TiGe2O6 (space group C2) (under biaxial strain of +1.5% in the (001) plane) was studied in PBEsol, where its lattice constant a equals 9.648 Å, its lattice constant b equals 5.051 Å, its lattice constant c equals 5.740 Å, its density equals 3.434 g/cm³, its mean distance to the nearest neighbour equals 1.753 Å and its shortest distance from Ti to its first shell of neighbours equals 1.801 Å.
Experiment gives SrTiO3 (Pm-3m) at ambient pressure a = 3.905 Å. Experiment gives SrTiO3 (perovskite, Pm-3m) at ambient pressure a density of 5.12 g/cm³ (from unit-cell volume). tausonite (strontium titanate) (at a pressure of 1.5 GPa) was studied in PBEsol, where its lattice constant a equals 3.886 Å, its density equals 5.194 g/cm³, its mean distance to the nearest neighbour equals 2.104 Å, its shortest distance from Ti to its first shell of neighbours equals 1.943 Å, its longest distance from Ti to its first shell of neighbours equals 1.943 Å and its change in volume equals -0.789 %.
Ni6FeMn (space group P4/mmm) (under biaxial strain of -0.5% in the (001) plane) was studied in PBEsol, where its lattice constant a equals 3.483 Å, its lattice constant c equals 7.046 Å, its density equals 8.996 g/cm³, its mean distance to the nearest neighbour equals 2.459 Å, its shortest distance from Mn to its first shell of neighbours equals 2.463 Å and its longest distance from Mn to its first shell of neighbours equals 2.496 Å.
ZrHf3Se8 (space group C2/m) (under biaxial strain of +1% in the (100) plane) was studied in r2SCAN+D3(BJ), where its lattice constant a equals 12.33 Å, its lattice constant b equals 7.586 Å, its lattice constant c equals 6.565 Å, its density equals 6.807 g/cm³, its mean distance to the nearest neighbour equals 2.672 Å and its shortest distance from Hf to its first shell of neighbours equals 2.670 Å.
RuCoNi2Si8 (space group R3m) was studied in PBEsol, where its lattice constant a equals 3.805 Å, its lattice constant c equals 38.09 Å, its density equals 5.237 g/cm³, its mean distance to the nearest neighbour equals 2.313 Å, its shortest distance from Ni to its first shell of neighbours equals 2.309 Å and its longest distance from Ni to its first shell of neighbours equals 2.390 Å.
Experimentally, NiO (Fm-3m) has a = 4.172 Å (diffraction) and a density of 6.67 g/cm³ (bunsenite). Within PBEsol, nickel oxide (space group Fm-3m) (remark: not the ground state) is found to have a lattice constant a of 4.111 Å, a density of 7.143 g/cm³, a mean distance to the nearest neighbour of 2.055 Å, a shortest distance from Ni to its first shell of neighbours of 2.055 Å and a longest distance from Ni to its first shell of neighbours of 2.055 Å.
GeSi5N8 (space group Pm) (uniaxial [010] strain of +2%) was studied in PBE, where its lattice constant a equals 7.689 Å, its lattice constant b equals 3.014 Å, its lattice constant c equals 7.712 Å, its density equals 3.480 g/cm³, its mean distance to the nearest neighbour equals 1.752 Å and its shortest distance from Ge to its first shell of neighbours equals 1.824 Å.
Within PBEsol, Hf2SnCaO6 (space group P4/mmm) (at a pressure of 2 GPa) is found to have a lattice constant a of 4.080 Å, a lattice constant c of 8.169 Å, a density of 7.470 g/cm³, a mean distance to the nearest neighbour of 2.202 Å and a mean distance from the Ca site to its 12 nearest neighbours of 2.851 Å.
GdIr2Ga3 (space group Cmcm) was studied in PBE+U, where its lattice constant a equals 9.376 Å, its lattice constant b equals 8.051 Å and its lattice constant c equals 5.698 Å.
Within LDA, In4NAs3 (space group Pmm2) (+2% biaxial strain in the (010) plane) is found to have a lattice constant a of 4.135 Å, a lattice constant b of 8.116 Å, a lattice constant c of 5.811 Å, a density of 5.944 g/cm³, a mean distance to the nearest neighbour of 2.398 Å and a shortest distance from As to its first shell of neighbours of 2.571 Å.
Zn2SSe (space group P3m1) (uniaxial [11-20] strain of +1.5%) was studied in PBE, where its lattice constant a equals 3.946 Å, its lattice constant c equals 6.467 Å, its density equals 4.558 g/cm³, its mean distance to the nearest neighbour equals 2.392 Å, its shortest distance from Zn to its first shell of neighbours equals 2.362 Å and its longest distance from Zn to its first shell of neighbours equals 2.489 Å.
Lu3V2Si3 (space group Cmcm) was studied in PBE, where its lattice constant a equals 3.930 Å, its lattice constant b equals 11.45 Å and its lattice constant c equals 13.38 Å.
Within PBE, CrZr5Sb9 (space group P4/n) is found to have a lattice constant a of 9.064 Å and a lattice constant c of 8.696 Å.
Ti2Pb3SiO9 (space group P4/mmm) (at a pressure of 10 GPa) was studied in PBEsol, where its lattice constant a equals 3.821 Å, its lattice constant c equals 11.26 Å, its density equals 8.989 g/cm³, its mean distance to the nearest neighbour equals 2.019 Å, its shortest distance from Si to its first shell of neighbours equals 1.714 Å and its longest distance from Si to its first shell of neighbours equals 1.910 Å.
Experiment gives CoAl (Pm-3m) a = 2.85 Å (CsCl type) and a density of 6.14 g/cm³ (B2, from lattice parameters). B2 CoAl (space group Pm-3m) was studied in PBEsol, where its lattice constant a equals 2.823 Å, its density equals 6.341 g/cm³ and its mean distance to the nearest neighbour equals 2.445 Å.
ZrRbCsF6 (space group P3m1) was studied in PBEsol, where its lattice constant a equals 6.236 Å, its lattice constant c equals 4.886 Å, its density equals 4.274 g/cm³ and its mean distance to the nearest neighbour equals 2.225 Å.
Within r2SCAN+D3(BJ), H4ScNF4 (space group I4/mcm) (at a pressure of 2 GPa) is found to have a lattice constant a of 5.397 Å, a lattice constant c of 13.05 Å, a density of 2.427 g/cm³, a mean distance to the nearest neighbour of 1.505 Å, a shortest distance from Sc to its first shell of neighbours of 1.974 Å and a longest distance from Sc to its first shell of neighbours of 2.007 Å.
Pt3PdSiGe3 (space group Pm) (under biaxial strain of -1% in the (001) plane) was studied in r2SCAN, where its lattice constant a equals 5.679 Å, its lattice constant b equals 3.622 Å, its lattice constant c equals 6.185 Å, its density equals 12.24 g/cm³, its mean distance to the nearest neighbour equals 2.461 Å and its shortest distance from Ge to its first shell of neighbours equals 2.471 Å.
Within PBEsol, ZnHgSe2 (space group P6_3mc) is found to have a lattice constant a of 4.152 Å, a lattice constant c of 13.70 Å, a density of 6.883 g/cm³ and a mean distance to the nearest neighbour of 2.499 Å.
Ti3HfSe5O3 (space group Pmm2) (at a pressure of 3 GPa) was studied in PBEsol, where its lattice constant a equals 3.242 Å, its lattice constant b equals 8.719 Å, its lattice constant c equals 7.670 Å, its density equals 5.860 g/cm³, its mean distance to the nearest neighbour equals 2.135 Å and its shortest distance from Hf to its first shell of neighbours equals 2.009 Å.
Within PBE, CoZrP2 (space group P4/nmm) (+2% uniaxial strain along [001]) is found to have a lattice constant a of 3.578 Å, a lattice constant c of 9.091 Å, a density of 6.053 g/cm³, a mean distance to the nearest neighbour of 2.443 Å, a shortest distance from P to its first shell of neighbours of 2.243 Å and a longest distance from P to its first shell of neighbours of 2.761 Å.
Within PBE, Al6TaTi (space group C2/m) is found to have a lattice constant a of 9.436 Å, a lattice constant b of 3.846 Å, a lattice constant c of 7.693 Å, a density of 5.091 g/cm³, a mean distance to the nearest neighbour of 2.714 Å and a β of the conventional cell of 114.1 °.
Within PBEsol, Al2NiTa (space group I4/mmm) (at a pressure of 1.5 GPa) is found to have a lattice constant a of 3.840 Å, a lattice constant c of 7.775 Å, a density of 8.505 g/cm³, a mean distance to the nearest neighbour of 2.715 Å, a shortest distance from Ni to its first shell of neighbours of 2.715 Å and a longest distance from Ni to its first shell of neighbours of 2.732 Å.
As measured, SiC (R3m) has a = 3.073, c = 52.78 Å (21R). As measured, SiC (mixed 4H and 6H, P63mc) has a density of 3.21 g/cm³ (ceramic, sintered with 1.5 wt% C added, about 0.6 wt% O in powder). Within PBEsol, 24R-silicon carbide is found to have a lattice constant a of 3.081 Å, a lattice constant c of 60.45 Å, a density of 3.216 g/cm³, a mean distance to the nearest neighbour of 1.887 Å and a shortest distance from Si to another atom of 1.886 Å.
Within PBE, AlInPAs (space group Pmm2) (under biaxial strain of +1.5% in the (001) plane) is found to have a lattice constant a of 4.167 Å, a lattice constant b of 4.196 Å, a lattice constant c of 5.751 Å, a density of 4.091 g/cm³, a mean distance to the nearest neighbour of 2.489 Å and a shortest distance from As to its first shell of neighbours of 2.498 Å.
Within PBEsol, Pt2CoNi (space group Cmmm) is found to have a lattice constant a of 5.344 Å, a lattice constant b of 7.225 Å, a lattice constant c of 2.671 Å, a density of 16.35 g/cm³, a mean distance to the nearest neighbour of 2.614 Å and a shortest distance from Ni to its first shell of neighbours of 2.614 Å.
Within LDA, NiTlCs2F6 (space group Fm-3m) (at a pressure of 5 GPa) is found to have a lattice constant a of 8.508 Å, a density of 6.933 g/cm³, a mean distance to the nearest neighbour of 2.157 Å, a shortest distance from Ni to its first shell of neighbours of 1.881 Å, a longest distance from Ni to its first shell of neighbours of 1.881 Å and a change in volume of -6.684 %.
Mo2W2Ge3Si5 (space group Pm) was studied in PBEsol, where its lattice constant a equals 4.592 Å, its lattice constant b equals 4.584 Å, its lattice constant c equals 7.944 Å, its density equals 9.114 g/cm³, its mean distance to the nearest neighbour equals 2.601 Å and its β of the conventional cell equals 90.15 °.
ZnNiMg (space group Imma) (at a pressure of 3 GPa) was studied in PBEsol, where its lattice constant a equals 4.867 Å, its lattice constant b equals 5.021 Å, its lattice constant c equals 6.717 Å, its density equals 6.004 g/cm³, its mean distance to the nearest neighbour equals 2.537 Å and its shortest distance from Ni to its first shell of neighbours equals 2.424 Å.
Within rev-vdW-DF2, MoW3Te8 (space group P-6m2) (under biaxial strain of +3% in the (0001) plane) is found to have a lattice constant a of 3.641 Å, a lattice constant c of 27.78 Å, a density of 8.684 g/cm³, a mean distance to the nearest neighbour of 2.756 Å, a shortest distance from Te to its first shell of neighbours of 2.753 Å and a longest distance from Te to its first shell of neighbours of 2.756 Å.
Within PBE, Pd2MnSb (space group P4/mmm) (NM calculation) is found to have a lattice constant a of 3.876 Å, a lattice constant c of 4.140 Å, a density of 10.40 g/cm³ and a mean distance to the nearest neighbour of 2.741 Å.
Within r2SCAN, V3Nb2Ta2N7 (space group C2/m) (under biaxial strain of +2.4% in the (001) plane) is found to have a lattice constant a of 13.53 Å, a lattice constant b of 3.111 Å, a lattice constant c of 7.403 Å, a density of 9.263 g/cm³, a mean distance to the nearest neighbour of 2.081 Å and a shortest distance from N to its first shell of neighbours of 1.993 Å.